wurtzite SiC, (101̄0) facet, film thickness: 8.0 Å, termination: H / DFT (PBE) / calculated direct band gap 3.144 eV; vs expt.: bulk SiC (cubic, F-43m): smallest direct gap = 6.0 eV (300 K)
ordered Ba₀.₅SrCa₁.₅Hg₂ [Pm, monoclinic] / DFT (PBE) (remark: doubtful: it includes the strain energy of another functional's geometry) / mixing energy relative to Sr₃Ca₃Hg₄ and Ba₃Ca₃Hg₄ in the Amm2 structure 1.990 meV atom⁻¹
TiSi3O8 [Immm] / DFT (PBE) / directional harmonic mean hole mass ⟨1/mh*⟩⁻¹ 1.475 m₀
InGaS2 [R3m], sheet, 2 layers / PET-OMAD-S+D3(BJ) (machine-learned potential) / cleavage energy Ecl 0.45 J/m²
ordered W₀.₂₅Mo₀.₇₅Se₀.₂₅S₀.₂₅Te₁.₅ [Pm, monoclinic] / rev-vdW-DF2 / calculated band gap 0.66 eV
FeAl [Pm3̄m, cubic], (110) facet, 10.2 Å thick film / DFT-LDA (remark: doubtful: it includes the strain energy of another functional's geometry) / specific surface energy 2.59 J/m²
zinc-blende CuCl [F4̄3m, cubic], (110) facet, 7.5 Å thick film / HSE06 hybrid DFT / CBM depth below vacuum 3.30 eV
SnGe₂N₄ [I4̄2d, tetragonal] / DFT (PBEsol) / CBM effective mass 0.15 m₀
ordered Sc₀.₇₅In₀.₂₅N [I4/mmm, tetragonal], neutral indium vacancy, cell size N_atoms = 32 / HSE06 hybrid DFT (remark: doubtful: the moment doesn't fit the electron count, so bands are partly filled on this k-mesh) / calculated maximum gap around the Fermi energy 0.523 eV / calculated E_LUMO − E_HOMO 0.000 eV / net spin magnetic moment per cell 0.750 μ_B / highest spin moment of any atom 0.161 μ_B
wurtzite GaAs [P63mc] / DFT (PBE) / calculated band gap 0.39 eV; vs expt.: GaAs (phase not stated): band gap = 1.43 eV (low-temperature grown)
Nb3Bi [Pm-3n] / r2SCAN meta-GGA / bulk elastic modulus 168 GPa
Al [Fm-3m], (001) surface, 10.0 Å film / r2SCAN+D4 / vacuum work function 4.39 eV; vs expt.: work function = 4.41 eV (fcc, (001) face)
In [Im3̄m, cubic] / DFT (PBEsol) / calculated band gap 0.00 eV; vs expt.: In (I4/mmm): band gap = 0 eV (a metal, no gap)
Ca₃Ag₃AsP₂ [P3, trigonal] / mBJ (remark: doubtful) / calculated E_LUMO − E_HOMO 0.000 eV
MoP [P6̄m2, hexagonal] / DFT (PBEsol) (remark: doubtful: it includes the strain energy of another functional's geometry) / ΔEf -0.76 eV/atom
CsInF3 [Fm-3m] / DFT (PBE) (remark: doubtful: it includes the strain energy of another functional's geometry) / ΔEf -2.46 eV/atom
InAs [Pa-3], Zn substituting for In, 1 in 16 / DFT (PBEsol) / cell parameter a 7.377 Å / mean dopant-site bond length (CN = 4) 2.486 Å / change in average atomic volume -1.871 %
ordered Hf₀.₅Zr₀.₅N [P1̄, triclinic] / DFT (PBE) / near-Fermi-level density of states (DOS, window half-width ≈ 0.4 eV) 0.326 states/eV per atom
graphite (C) [P63/mmc], sheet, 3 layers / rVV10 / cleavage energy Ecl 0.47 J/m²
ordered Mg₀.₂Zn₀.₆Cd₀.₂O [Cm, monoclinic] / DFT (PBEsol) / average distance d_avg from Zn to the 4 nearest atoms 1.981 Å / average distance d_avg from Cd to the 4 nearest atoms 2.186 Å
Si₄GeC₃ [P3m1, trigonal] / DFT (PBE) / near-Fermi-level density of states (DOS, window half-width ≈ 0.4 eV) 0.214 states/eV per atom
beta-Yb, (001) facet, 10.7 Å thick film / RPBE (remark: doubtful: it includes the strain energy of another functional's geometry) / specific surface energy 0.50 J/m²
ordered GaAs₀.₂₅Sb₀.₇₅ [R3m, rhombohedral], sulfur incorporated on the arsenic sublattice, 1/4 substitution / r2SCAN+D3(BJ) / near-Fermi-level density of states (DOS, window half-width ≈ 0.4 eV) 0.082 states/eV per atom
ordered Sn₀.₇₅Si₀.₂₅C [P4̄3m, cubic], neutral oxygen interstitial, cell size N_atoms = 32 / PBE+D3 / calculated maximum gap around the Fermi energy 1.141 eV / calculated E_LUMO − E_HOMO 1.141 eV